NiO (space group R-3m) by rigid-ion Morse (force field) -> incompressibility 193 GPa; vs expt.: bulk modulus = 173.3 GPa (trigonal, single crystal, 296 K, adiabatic, Hill average, ultrasonic pulse)
Zn2STe (space group R3m) by DFT-PBEsol -> incompressibility 60 GPa
CdZn₅S₄Se₂ (space group P3m1) by MACE-MPA-0+D3(BJ) (machine-learned potential) -> incompressibility 69 GPa
Zn₄SeO₇ (space group F4̄3m) by DFT (LDA) -> incompressibility 146 GPa
Ga₃Al₃P₄As₂ (space group Pmm2) by GFN1-xTB (tight binding) -> incompressibility 63 GPa
RbZn4As3 (space group P4/mmm) by optB88-vdW -> incompressibility 32 GPa
B₄SbP₃ (space group P4̄3m) by GFN1-xTB (tight binding) -> incompressibility 149 GPa
TiTa₂Al₉ (space group Fmmm) by EAM (force field) -> incompressibility 48 GPa
Au₂PdNiSi₄ (space group Pm) by MACE-MPA-0 (machine-learned potential) -> incompressibility 120 GPa
Ga₄Al₃As₇ (space group R3m), R3m order with 14% unlike pairs by PET-MAD-S 1.6+D3(BJ) (machine-learned potential) -> incompressibility 68 GPa
fluorite-type PtAl2 (space group Fm-3m) by DFT-PBE -> incompressibility 130 GPa
ZrTiCl₈ (space group P2) by PBE+D3(BJ) -> incompressibility 12 GPa
bcc Fe (space group Im-3m) by DFT-PBEsol -> incompressibility 226 GPa; vs expt.: bulk modulus = 168.3 GPa (bcc)
ZrWVC3 (space group P3m1) by PET-OMAD-S (machine-learned potential) -> incompressibility 285 GPa
ZrVSi₂ (space group Pmmm) by PET-MAD-S 1.6 (machine-learned potential) -> incompressibility 129 GPa
V13Co3 (space group P4/mmm) by MACE-MPA-0 (machine-learned potential) -> incompressibility 204 GPa
KLaZr₂O₆ (space group P4/mmm) by SevenNet-0 (machine-learned potential) -> incompressibility 159 GPa
SnSiO₄ (space group F4̄3m) by DFT-PBEsol -> incompressibility 112 GPa
rocksalt germanium selenide by PET-OMat-S (machine-learned potential) -> incompressibility 48 GPa; vs expt.: GeSe (Pnma): bulk modulus = 37.9 GPa
Sc2YN3 (space group Immm) by PET-OMat-S (machine-learned potential) -> incompressibility 174 GPa
In₄Se₃S (space group P3m1) by PBE+D3(BJ) -> incompressibility 29 GPa
BaLu₂Zr (space group P6̄m2) by PET-OMat-S (machine-learned potential) -> incompressibility 34 GPa
SbIn (space group C2/m) by PET-OMAD-S (machine-learned potential) -> incompressibility 49 GPa; vs expt.: SbIn (F-43m): bulk modulus = 46.9 GPa (298 K, adiabatic)
Ta₆CN₂ (space group P312) by PET-MAD-S 1.6 (machine-learned potential) -> incompressibility 245 GPa